Calculated properties

When alpha-lead(IV) oxide (Pbcn) is calculated with hybrid DFT (HSE06), the mean atomic volume is 13.5 A^3/atom. In experiments on it, the volume is 13.49 Å³/atom (diffraction).
When LuZr₂As₃ (Fmmm) is calculated with DFT (r2SCAN), the mean atomic volume is 21.1 A^3/atom.
We ran DFT (r2SCAN) on Mg₅InGa₆Al₃Te₂₀ (C2) and found that its mean atomic volume is 33.0 A^3/atom.
We ran DFT (r2SCAN) on Mo3Se4 (R-3) and found that its mean atomic volume is 22.2 A^3/atom. In experiments on Mo3Se4 (R-3), the volume is 21.06 Å³/atom (diffraction).
We ran DFT (r2SCAN) on Sc3C2Cl (P63/mmc) and found that its mean atomic volume is 15.0 A^3/atom.
We ran DFT (r2SCAN) on ScHf₂Ti₃N₆ (C2/m) and found that its mean atomic volume is 10.5 A^3/atom.
We ran DFT (r2SCAN) on Ra₂Pa₂O₇ (Fd-3m) and found that its mean atomic volume is 18.4 A^3/atom.
We ran DFT (r2SCAN) on Mn₄NiBiTe (Ima2) and found that its mean atomic volume is 19.5 A^3/atom.